Calculated properties

crystal, symmetry, system, method, remark, result, lab value
ScInAl2N4, P-4m2, at 15 GPa, DFT-PBEsol, without LO-TO splitting, ω_max(Γ) 795 cm⁻¹, -
orthorhombic PdAuCuZn, Pmmm, -, DFT-r2SCAN, -, e-ph coupling constant 0.156; mean free path of electrons at 300 K 30.57 nm, -
rhombohedral FrRb2Ag3Bi2, R-3m, -, B1WC, -, theoretical E_g 1.66 eV, -
tetragonal HfRhCuSi2, I-4m2, -, BEEF-vdW, -, formation energy -0.63 eV per atom, -
orthorhombic Ca2NiP, Amm2, -, mBEEF, -, volume per atom 22.2 Å³/atom, -
tetragonal Mg4PdAg, P4/mmm, -, DFT-r2SCAN, -, ρ(300 K) 4.9 μΩ cm, -
monoclinic Ba4Hg2BiAsSb2, Pm, -, DFT-HSE06, -, volume per atom 36.8 Å³/atom, -
monoclinic Au2Ag8InSb, C2/m, at p = 5 GPa, DFT-PBEsol, without LO-TO splitting, ω_max(Γ) 181 cm⁻¹, -
cubic TiPdGe, F-43m, -, SevenNet-0+D3(BJ) (machine-learned potential), -, wavenumber of the lowest-lying optical phonon at the Brillouin zone centre (negative if imaginary) 178.4 cm⁻¹, -
orthorhombic CsKS2, Imm2, -, DFT-PBEsol, without LO-TO splitting, ω_max(Γ) 483 cm⁻¹, -
monoclinic MgSnN2 (magnesium tin nitride), Cm, -, DFT (LDA), -, theoretical E_g 0.52 eV, "MgSnN2 (alloy, Fm-3m): band gap 2.3 eV"
rhombohedral Rb2AuI, R-3m, -, DFT-PBEsol, -, theoretical min. direct gap 3.006 eV, -
monoclinic Na2Al2SSe3, C2, -, DFT-r2SCAN, -, static ε_r 7.5, -
Ba2In2O5, Ima2, -1% biaxial strain in the (001) plane, DFT-PBEsol, doubtful, mean electronic dielectric constant ε_∞ 4.651; polarization-averaged long-wavelength refractive index 2.157, -
Zr2PtS6, P-3m1, -, rVV10, -, B_0 43 GPa, -
Ta2MnVPt4, Cmmm, -, HSEsol, -, volume per atom 14.9 Å³/atom, -